Calculated properties

## Al6NAs5 (R3)
MACE-MPA-0 (machine-learned potential) results
volume per atom: 20.7 Å^3/atom

## Bi2SbTe4 (Imma)
DFT-LDA results
volume per atom: 33.8 Å^3/atom

## elemental selenium (Pm-3m)
WC results
volume per atom: 21.7 Å^3/atom
experiment: Se (P21/c): volume = 30.28 Å³/atom (diffraction)

## Cu4CdHgI8 (Amm2)
PET-OMat-S (machine-learned potential) results
volume per atom: 34.4 Å^3/atom

## aluminum(II) oxide (Imm2), -2% biaxial strain parallel to (010)
LAK results
volume per atom: 14.3 Å^3/atom

## bcc metallic silver
MACE-MPA-0 (machine-learned potential) results
volume per atom: 18.3 Å^3/atom
experiment: Ag (Fm-3m): volume = 17.06 Å³/atom (diffraction)

## Sr2CaMgCu4Sb4 (C2/m), -1% biaxial strain in the (001) plane
GGA-PBEsol results
volume per atom: 22.5 Å^3/atom

## SrCu2O2 (I41/amd), +2% biaxial strain in the (100) plane
rigid-ion Morse (force field) results
volume per atom: 14.1 Å^3/atom

## Hg3Zn3Se4Te2 (Cm), +1.6% biaxial strain parallel to (100)
r2SCAN meta-GGA results
volume per atom: 28.4 Å^3/atom

## MoAsF6 (R-3)
MACE-MPA-0 (machine-learned potential) results
volume per atom: 15.7 Å^3/atom

## Si2CAs4 (Aea2)
HSE06 hybrid DFT results
volume per atom: 24.0 Å^3/atom

## beryllium arsenide (BeAs2) (C2/c), P = 12 GPa
revTPSS results
volume per atom: 16.7 Å^3/atom